[r2SCAN+U] PrMoO3 (praseodymium molybdenum oxide) (Pnma, No. 62): largest altermagnetic splitting = 0.16 eV, mean altermagnetic splitting = 0.016 eV, lead of the best altermagnetic order over the best other = 9.6 meV per magnetic atom
[r2SCAN+rVV10] ordered EuI1.5Cl0.5 (Pmc2_1, No. 26) (remark: the magnetic order is undecided): largest atomic moment = 6.91 μB, magnetisation = 0.82 T, lead of parallel spins over the best other order = 1 meV per magnetic atom
[r2SCAN] LiSr2ReN4 (lithium strontium rhenium nitride) (P2_1/m, No. 11): energy of formation = -1.0 eV per atom
[HSE06] Mg2NbN3 (magnesium niobium nitride) (C2/c, No. 15): energy of formation = -1.1 eV per atom
[r2SCAN+U+rVV10] Ca4FeO5 (calcium iron oxide) (R-3m, No. 166): volume = 13 Å³ per atom
[r2SCAN+D4] BiAsI5Cl (P-1): computed least direct gap = 2.46 eV
[HSEsol] RbPb2Br5 (Cmmm): computed band gap = 2.5 eV [experiment: RbPb2Br5 (tetragonal layered, I4/mcm): optical gap = 3.51 eV (powder, optical absorption spectroscopy)]
[HSE06] NaLi3(SO4)2 (P-1): net moment = 0.0 μB per atom